When orthorhombic NiAgGa2 (space group Amm2) is calculated with MACE-MPA-0 (machine-learned potential), the volume is 17.1 Å³/atom.

We ran PBEsol on monoclinic InGa2AlO6 (space group Cm) and found that its volume is 11.2 Å³/atom.

When tetragonal KScAg4O4 (space group I-4m2) (under 20 GPa pressure) is calculated with r2SCAN, the volume is 12.9 Å³/atom.

When tetragonal Pb2GaTaN4 (space group P4mm) is calculated with MACE-MPA-0+D3(BJ) (machine-learned potential), the volume is 15.0 Å³/atom.

In experiments on CoFe (Pm-3m), the volume is 11.66 Å³/atom (diffraction). When cubic CoFe (space group Pm-3m) is calculated with PBE, the volume is 11.6 Å³/atom.

When rhombohedral HfVGe2 (space group R-3m) is calculated with PET-OMat-S (machine-learned potential), the volume is 17.8 Å³/atom.

We ran r2SCAN+rVV10 on orthorhombic Ba4PbZr5O15 (space group Cmmm) and found that its volume is 14.7 Å³/atom.

We ran PBE on LaLuO3 (space group C2/m) (+0.75% uniaxial strain along [010]) and found that its volume is 14.9 Å³/atom.

In experiments on unstrained MnB2 (P6/mmm), the volume is 7.92 Å³/atom (diffraction). We ran PET-OMat-S (machine-learned potential) on hexagonal MnB2 (space group P6/mmm) (-1.6% (0001) biaxial strain) and found that its volume is 7.4 Å³/atom.

When orthorhombic GeSi2O6 (space group C222) (+2.4% (100) biaxial strain) is calculated with PET-OMat-S+D3(BJ) (machine-learned potential), the volume is 15.0 Å³/atom.

When trigonal VSeTe (space group P3m1) is calculated with PBE+D3(BJ), the volume is 21.5 Å³/atom.

When tetragonal In3AlP4 (space group I-42m) is calculated with PET-OMat-S (machine-learned potential), the volume is 24.8 Å³/atom.

When orthorhombic ZrVCo (space group Amm2) is calculated with PBE, the volume is 15.1 Å³/atom.

We ran PBE+D3 on monoclinic Cd2SeTe (space group C2) and found that its volume is 31.7 Å³/atom.

We ran r2SCAN on KLiH2Se2 (space group P-4m2) and found that its volume is 23.4 Å³/atom.

We ran LDA on AgBiPI (space group Pm) (at 1.5 GPa) and found that its volume is 24.9 Å³/atom.

We ran GFN1-xTB (tight binding) on triclinic In4AsP3 (space group P1) (Cm ordering, 42% unlike pairs) and found that its volume is 26.9 Å³/atom.

When orthorhombic Ga3AlPAs3 (space group Amm2) (+0.8% [010] uniaxial strain) is calculated with PET-OMAD-S (machine-learned potential), the volume is 22.2 Å³/atom.

When rhombohedral Cd2Hg2SeTe3 (space group R3m) (+0.75% (0001) biaxial strain) is calculated with PBE, the volume is 35.3 Å³/atom.

Experimentally, unstrained Nb2O5 (C2/c) has a volume of 11.91 Å³/atom (diffraction). When monoclinic Nb2O5 (space group P21/m) (+2.4% [100] uniaxial strain) is calculated with PET-OMAD-S+D3(BJ) (machine-learned potential) (remark: doubtful: it relaxed to a cell whose proportions differ from the given one's by over 8%), the volume is 11.4 Å³/atom.

When TaW7 (space group P2/m) (-1.5% uniaxial strain along [001]) is calculated with EAM (force field), the volume is 16.0 Å³/atom.

We ran PBEsol on trigonal Sn2ZnTe3 (space group P-3m1) and found that its volume is 28.1 Å³/atom.

When monoclinic HfTiSi2 (space group P21/m) (-0.8% (001) biaxial strain) is calculated with CHGNet 0.3.0 (machine-learned potential), the volume is 16.1 Å³/atom.

In experiments on unstrained CsPbI3 (Pnma), the volume is 44.39 Å³/atom (293 K, diffraction). We ran PBEsol on tetragonal CsPbI3 (space group I4/mcm) (+1.2% [100] uniaxial strain) and found that its volume is 47.2 Å³/atom.